First-principles data

corundum-type V2O3, +1% biaxial strain parallel to (11-20), zero out-of-plane strain; DFT-LDA; net magnetic moment μ 0.45 μ_B/atom
CoPd7 (Fm-3m); DFT (PBEsol) (remark: doubtful); net magnetic moment μ 0.50 μ_B/atom
MoWRh2Co4 (Amm2); DFT (PBEsol); net magnetic moment μ 0.18 μ_B/atom
U2Ni2In (#127), +2.4% biaxial strain parallel to (001), zero out-of-plane strain; DFT-LDA; net magnetic moment μ 0.43 μ_B/atom
Sc2CrNi9 (#123); r2SCAN meta-GGA; net magnetic moment μ 0.08 μ_B/atom
CaCrCl6 (#148); DFT (PBEsol); net magnetic moment μ 0.25 μ_B/atom
Fe2Co7 (#189); optPBE-vdW; net magnetic moment μ 1.74 μ_B/atom
Fe2AsI (#160), cell parameters taken from Fe2AsBr; DFT (PBEsol); net magnetic moment μ 0.85 μ_B/atom
GdYAs2 (R-3m); r2SCAN meta-GGA; net magnetic moment μ 1.75 μ_B/atom
Pt2FeSi (#69); DFT (PBEsol); net magnetic moment μ 0.59 μ_B/atom
Pb2FeTaO6 (#123); r2SCAN+SOC (remark: not the ground state; doubtful: the k-mesh, or the interpolation on it, may be too coarse); net magnetic moment μ 0.49 μ_B/atom
Fe10SnPb (#12); r2SCAN meta-GGA; net magnetic moment μ 2.21 μ_B/atom
NdPd2Sn2 (#139), cell parameters taken from NdPd2Ge2; r2SCAN meta-GGA (remark: doubtful: the cell isn't fully relaxed); net magnetic moment μ 0.70 μ_B/atom
UNi2B2C (#139), +2.25% uniaxial deformation along [110]; PBEsol+SOC; net magnetic moment μ 0.00 μ_B/atom
LiCrTe2 (#164); r2SCAN0; net magnetic moment μ 0.75 μ_B/atom
Fe3Co3Ni2 (Immm); HSE06 hybrid DFT; net magnetic moment μ 2.05 μ_B/atom
Ba2UCrO6 (P4/mmm), P4/mmm order with 33% unlike pairs; DFT (PBEsol); net magnetic moment μ 0.40 μ_B/atom
FeBr3 (#148); LDA+U; net magnetic moment μ 0.00 μ_B/atom
Cu4MnTe3Se (#8); r2SCAN meta-GGA; net magnetic moment μ 0.37 μ_B/atom
Fe3CoPdMn (#156), under an applied pressure of 20 GPa; DFT-LDA; net magnetic moment μ 1.75 μ_B/atom
Heusler MnPd2Sn; OFR2; net magnetic moment μ 1.05 μ_B/atom; vs observed: saturation moment per atom 1.06 μB (L2_1)
Ta4RuCo7 (#10); DFT (PBEsol); net magnetic moment μ 0.17 μ_B/atom
FeGe2 (I4/mcm); r2SCAN-L; net magnetic moment μ 0.41 μ_B/atom
CoNi4 (I4/m), +4.5% shear strain between [110] and [001]; DFT (PBEsol); net magnetic moment μ 0.82 μ_B/atom
La4CoPdN4 (#65); HSE06 hybrid DFT; net magnetic moment μ 0.18 μ_B/atom
LaFe2Ge (#194); WC; net magnetic moment μ 0.76 μ_B/atom
GdMoO4 (#141); HISS; net magnetic moment μ 1.33 μ_B/atom
UCo5Si3 (#123); PBEsol+SOC; net magnetic moment μ 0.17 μ_B/atom
Li2GaMnSe4 (#10), FM; N12; net magnetic moment μ 0.43 μ_B/atom
VFeCoNi (#47), cell parameters taken from VFeCoAg; DFT-LDA (remark: doubtful); net magnetic moment μ 0.46 μ_B/atom
CrFe5Cu2 (#139); DFT (PBEsol) (remark: doubtful); net magnetic moment μ 0.80 μ_B/atom
FeGaO3 (#194), parallel magnetic moments; r2SCAN meta-GGA; net magnetic moment μ 1.00 μ_B/atom; vs observed: FeGaO3 (orthorhombic Pc2_1n, Pna21): saturation moment per atom 0.09 μB (ceramic, 5 K, vibrating sample magnetometry)